## Pb2 S3 Sn1(110) slab (space group Pmmn, #59), 11.7 Å film
GGA-PBEsol results
mean distance to the nearest neighbour: 2.685 Å
distance between the film's outermost nuclei: 10.20 Å
shortest distance between two atoms: 2.585 Å

## Ge1 Ru1 Si1(100) slab (space group P4/nmm, #129), 10.2 Å film
rev-vdW-DF2 results
calculated band gap: 0.00 eV

## Al1 N3 Sc2 (space group Pmmn, #59), substitutional Zr on the Sc site (site 2 of 2), 1 in 16
PET-MAD-S 1.6 (machine-learned potential) results
substitution energy: 0.35 eV

## K1 Rh1 Te2 (space group P-3m1, #164)
HSE03+SOC results
mean electron mass: 0.27 electron masses

## Ag4 S3 Se1 Te4 Y4 (space group Pm, #6)
MACE-MPA-0 (machine-learned potential) results
transverse speed of sound in a polycrystal: 1.741 km/s
elastic Debye temperature: 195.4 K

## Fe6CoPt (space group Pmmm), Al substituting for Co, 1 in 4
MACE-MPA-0 (machine-learned potential) results
substitution energy: -0.40 eV

## ScRhCuAl (space group F-43m)
LDA results
density of states within about 0.4 eV of the Fermi level: 0.556 states/eV per atom

## 3R-ScCuO2
HSE results
volume: 12.8 Å³ per atom
measured: volume 12.75 Å³/atom (diffraction)

## Na1 S2 Sc1(11-20) slab (space group R-3m, #166), 3.7 Å film
r²SCAN results
ionization potential: 6.09 eV

## Al2 Fe1 (space group Fd-3m, #227)
LAK results
density of states within about 0.4 eV of the Fermi level: 0.580 states/eV per atom

## W2Mo2Co (space group Cm), (010) surface, 7.8 Å film
GGA-PBEsol results
net moment: 0.18 μB per atom

## Ag5 Ca2 Zn5 (space group Pmmm, #47), neutral Ca monovacancy (next to 6 Ag and 12 Zn), 24-atom cell, from the pure elements
r2SCAN+rVV10 results
defect formation energy: 2.63 eV